Simulation summary

Task: estimate the PET-OMat-S (machine-learned potential) result for trigonal Pd₂In₃ (space group P3̄m1) ((0001) biaxial strain, ε = -2.4%) (remark: without LO-TO splitting).
Answer: highest Γ-point phonon frequency 171 cm⁻¹

Task: estimate the HSE06 result for cubic AgMgBi (space group F4̄3m) (at a pressure of 3 GPa) (remark: without LO-TO splitting).
Answer: highest Γ-point phonon frequency 171 cm⁻¹

Q: What does r²SCAN give for cubic Laves phase NbCo₂ (remark: without LO-TO splitting)?
A: The highest Γ-point phonon frequency is 359 cm⁻¹.

Q: What does LDA give for CoAsS (space group Pmn21) (remark: without LO-TO splitting)?
A: The highest Γ-point phonon frequency is 419 cm⁻¹.

Q: What does GGA-PBEsol give for FeNiSi2 (space group P4/mmm) (remark: without LO-TO splitting)?
A: The highest Γ-point phonon frequency is 358 cm⁻¹.

Task: estimate the r²SCAN result for Cu2AlBSe4 (space group I-4) (remark: without LO-TO splitting).
Answer: highest Γ-point phonon frequency 539 cm⁻¹

Q: What does PET-MAD-S 1.6 (machine-learned potential) give for tetragonal TiZr₂Ru (space group I4/mmm) (remark: without LO-TO splitting)?
A: The highest Γ-point phonon frequency is 240 cm⁻¹.

Q: What does PET-OMAD-S (machine-learned potential) give for rhombohedral SnSi₆C₇ (space group R3m) (remark: without LO-TO splitting)?
A: The highest Γ-point phonon frequency is 899 cm⁻¹.

Q: What does r²SCAN give for GaAlO3 (space group R-3) (remark: without LO-TO splitting)?
A: The highest Γ-point phonon frequency is 732 cm⁻¹.

Experimentally, unstrained SiS2 (bulk chain structure of edge-sharing tetrahedra, Ibam) has a highest zone-centre phonon of 630 cm⁻¹ (Raman).
Q: What does r2SCAN+D3(BJ) give for CdI2-type SiS₂ ((0001) biaxial strain, ε = +3%) (remark: without LO-TO splitting)?
A: The highest Γ-point phonon frequency is 544 cm⁻¹.

Q: What does GGA-PBEsol give for tetragonal NaAlHfO₄ (space group I4̄) (remark: without LO-TO splitting)?
A: The highest Γ-point phonon frequency is 839 cm⁻¹.

Q: What does GGA-PBEsol give for cubic HfPdCuIn (space group F4̄3m) (remark: without LO-TO splitting)?
A: The highest Γ-point phonon frequency is 162 cm⁻¹.

Q: What does SevenNet-l3i5 (machine-learned potential) give for hexagonal Hf₂Zr₃MoN₆ (space group P6̄2m) (remark: without LO-TO splitting)?
A: The highest Γ-point phonon frequency is 678 cm⁻¹.

Task: estimate the GGA-PBEsol result for orthorhombic Nb₃MoRu₂ (space group Cmmm) ((001) biaxial strain, ε = +0.75%) (remark: without LO-TO splitting).
Answer: highest Γ-point phonon frequency 247 cm⁻¹

Task: estimate the PET-MAD-S 1.6 (machine-learned potential) result for trigonal BaMgCu₂P₂ (space group P3̄m1) (+1% (112̄0) biaxial strain, out-of-plane dimension fixed) (remark: without LO-TO splitting).
Answer: highest Γ-point phonon frequency 264 cm⁻¹

Q: What does GGA-PBEsol give for rhombohedral BaHfS₃ (space group R3̄c) (remark: without LO-TO splitting)?
A: The highest Γ-point phonon frequency is 443 cm⁻¹.